Computed values

rock-salt RbBr (space group Fm-3m), -1% uniaxial deformation along [001]
functional: PBEsol
calculated minimum direct band gap: 4.202 eV
experiment: unstrained RbBr (rocksalt, Fm-3m): band gap = 7.4 eV

ordered Zn0.75Hg0.25S (space group P3m1)
functional: HSE06@PBE
calculated minimum direct band gap: 1.847 eV

hexagonal InGaO3 (space group P63/mmc), at 3 GPa
functional: HSE06@PBE
calculated minimum direct band gap: 3.541 eV
experiment: InGaO3 (β-Ga2O3 type, C2/m) at ambient pressure: band gap = 3.3 eV (approximate)

wurtzite LaN
functional: r²SCAN+SOC
calculated minimum direct band gap: 1.750 eV

KMgP (space group P4/nmm), (110)-plane biaxial strain: -4.5%, cell clamped out of plane
functional: GW (G0W0 from PBE)
calculated minimum direct band gap: 3.244 eV

ordered W0.75Mo0.25S2 (space group P-6m2), +2.4% equibiaxial strain in (0001)
functional: LDA
calculated minimum direct band gap: 1.247 eV
experiment: W0.75Mo0.25S2 (alloy, P63/mmc): optical gap = 1.9 eV (1 layer, reflectance contrast at room temperature)

BN, atomically thin sheet, under an in-plane biaxial strain of +0.75%
functional: non-SCC DFTB+LJ (tight binding)
calculated minimum direct band gap: 3.906 eV

MgCdZn2S4 (space group P3m1)
functional: WC
calculated minimum direct band gap: 1.722 eV

HfPtS4 (space group P2/m), +0.8% biaxial strain in the (001) plane
functional: PBE0+D3(BJ)
calculated minimum direct band gap: 2.545 eV

Y2InGaS6 (space group P-6m2)
functional: LDA
calculated minimum direct band gap: 0.398 eV

ordered Bi2S1.5Te1.5, atomically thin sheet, uniaxial strain of +3% in the sheet plane, transverse to the shortest primitive vector
functional: PBE
calculated minimum direct band gap: 1.116 eV

LiAgClBr (space group P4/mmm), +2.4% biaxial strain in the (100) plane
functional: PBE0@PBE
calculated minimum direct band gap: 4.908 eV